| compound | symmetry | system | functional | calculated band gap E$_g$ [eV] | experiment |
|---|---|---|---|---|---|
| AgCuN2 | C2/m | - | r²SCAN | 0.0 | - |
| ZrZnBi | I4/mmm | - | HSE06 | 0.0 | - |
| Ag2SnSeSTe | Cc | - | GW (G₀W₀@r²SCAN) | 0.7 | - |
| ZnO | P6$_3$/m | - | evGW0@PBEsol | 3.0 | ZnO (P63mc): band gap 3.37 eV (powder, 10 K, photoluminescence) |
| Ag$_2$ZnSiO$_4$ | Pc | (001) plane strained biaxially by +3%, remaining dimensions unchanged | revPBE0 | 3.0 | - |
| ZrSn2Te6 | C2/m | - | HSE06+D3(BJ) | 0.0 | - |
| ordered Ge$_{0.5}$Si$_2$Sn$_{0.5}$C$_2$ | I$\bar{4}$ | under uniaxial strain of +1.5% in the [001] direction | revM06 | 3.1 | - |
| Lu3InN | Pm-3m | on the lattice of Sc3InN | HSE06 | 0.0 | - |